Computed values

In the lab, C8H20Cu2I2N4S4 (P-1) shows a = 7.429, b = 8.076, c = 9.614 Å (single crystal, 296 K, single-crystal X-ray diffraction, on the paper's own axes).
Q: What does HSE06+D3 give for C$_{8}$H$_{20}$Cu$_{2}$I$_{2}$N$_{4}$S$_{4}$ (space group P-1)?
A: The lattice constant a is 7.421 Å, the lattice constant b is 8.091 Å, the lattice constant c is 9.371 Å, the density is 2.272 g/cm³, the mean distance to the nearest neighbour is 1.285 Å and the shortest distance from N to its first shell of neighbours is 1.008 Å.

Q: What does GGA-PBEsol give for Y$_{2}$Au$_{2}$ZnHg$_{2}$ (space group P1)?
A: The lattice constant a is 4.541 Å, the lattice constant b is 5.434 Å, the lattice constant c is 6.823 Å, the density is 11.76 g/cm³ and the mean distance to the nearest neighbour is 2.735 Å.